With HSE06, we obtain for Sn2Pb2S2TeSe (Pm) a calculated smallest direct gap of 1.240 eV.

Calculations on Hf₂PtSe₃STe₂ (No. 8) with M05 yield a calculated smallest direct gap of 1.681 eV.

With HSE06, we obtain for BaMg₂Sb₂ (No. 139) a calculated smallest direct gap of 1.259 eV.

With DD-r²SCANH, we obtain for MgLuNO (Pmma) a calculated smallest direct gap of 3.274 eV.

With r2SCAN, we obtain for MgZn₃S₂Te₂ (No. 5) (-0.8% uniaxial strain along [100]) a calculated smallest direct gap of 2.200 eV.

With HSE06+D3(BJ), we obtain for skippenite (Bi₂Se₂Te) (-1.5% biaxial strain in the (0001) plane) a calculated smallest direct gap of 1.083 eV, an energy relative to the unstrained cell of 3.583 meV/atom and a mean in-plane stress, positive in tension of -1.345 GPa. Experimentally, unstrained Bi2Se2Te (alloy, R-3m) has a band gap of 0.25 eV (ARPES at 10-80 K).

With mBEEF, we obtain for MgAg₂GeS₄ (No. 111) (on the lattice of MgAg2SnS4) a calculated smallest direct gap of 1.244 eV.

With r²SCAN+D3(BJ)-ATM, we obtain for Ga₂Si₂S₃O₃ (No. 1) a calculated smallest direct gap of 2.469 eV.

With r2SCAN, we obtain for Rb₂SnCl₄Br₂ (No. 139) a calculated smallest direct gap of 2.427 eV.

Calculations on CdIn₄Sb₄S (No. 160) with HSE06 yield a calculated smallest direct gap of 0.288 eV.

With HSE06, we obtain for CuIn4AlTe8 (P-42m) a calculated smallest direct gap of 1.161 eV.

Calculations on RuAsP (No. 31) (+1% biaxial strain in the (001) plane) with HSE06 yield a calculated smallest direct gap of 1.599 eV.

Calculations on SrLa₂O₄ (No. 63) with HSEsol+SOC yield a calculated smallest direct gap of 3.989 eV.

Calculations on ordered In₀.₂₅Al₀.₇₅N (No. 6) (+1% biaxial strain in the (010) plane) with PBEsol yield a calculated smallest direct gap of 1.933 eV.

Calculations on SrCaNBr (No. 186) with v2-sregTM yield a calculated smallest direct gap of 2.285 eV.

With HSE06, we obtain for ordered Cd₀.₅Zn₀.₅S (No. 156) a calculated smallest direct gap of 2.363 eV.

With M05-2X, we obtain for Mg₃Zn₂S₃Se₂ (No. 160) (-2.25% uniaxial strain along [1-100]) a calculated smallest direct gap of 5.463 eV.

Calculations on ordered Mg₀.₂₅Cd₀.₇₅O (No. 47) with HSEsol yield a calculated smallest direct gap of 1.433 eV.

With mTASK, we obtain for oxygen difluoride (No. 141) (at 1 GPa) a calculated smallest direct gap of 4.999 eV.

Calculations on Mg₆GeO₈ (No. 225) (at 6 GPa) with HSE06 yield a calculated smallest direct gap of 6.475 eV.

Calculations on CuGaSTe (I212121) with HSE06 yield a calculated smallest direct gap of 1.336 eV.

Calculations on RbK₂LaBr₆ (No. 146) with B1WC yield a calculated smallest direct gap of 5.970 eV.

With PBEsol, we obtain for MgZn₂S₃ (No. 119) a calculated smallest direct gap of 2.396 eV.

With PBEsol, we obtain for anti-ReO3 copper(I) nitride (+2.25% biaxial strain in the (001) plane, other dimensions held) a calculated smallest direct gap of 0.657 eV. In the lab, Cu3N (Pm-3m) shows a smallest direct gap of 2.22 eV (film, deposited at N2 flow ratio 0.7, 5.0 Pa, Tauc plot).

With optB88-vdW, we obtain for ordered Al₀.₅In₀.₅N (No. 115) (+3% uniaxial strain along [100], other dimensions held) a calculated smallest direct gap of 0.836 eV. In experiments on Al0.5In0.5N (alloy, wurtzite, P63mc), the optical gap is 2.56 eV (film, sputtered on sapphire, degenerate n-type 10^20-10^21 cm-3, Burstein-Moss shifted).

With r²SCANh, we obtain for K₂HgSnSe₄ (No. 121) a calculated smallest direct gap of 2.544 eV.

Calculations on GaAl₅Sb₆ (No. 21) with HSE06 yield a calculated smallest direct gap of 1.592 eV.

Calculations on Li₃Ti₃Ir₃SnSi₂ (No. 44) (+1.5% biaxial strain in the (100) plane) with PBEsol yield a calculated smallest direct gap of 1.037 eV.

With HSE06, we obtain for Sr₂Ca₂SbBiO (No. 107) (-2% uniaxial strain along [001]) a calculated smallest direct gap of 1.532 eV.

With LDA, we obtain for InAlSb2 (R3m) (-0.75% biaxial strain in the (0001) plane) a calculated smallest direct gap of 0.203 eV.

Calculations on AuRhO₂ (No. 166) with M05 yield a calculated smallest direct gap of 3.648 eV.

With HSE06, we obtain for ZnGa₄P₄S (No. 160) (+1% biaxial strain in the (11-20) plane) a calculated smallest direct gap of 2.377 eV.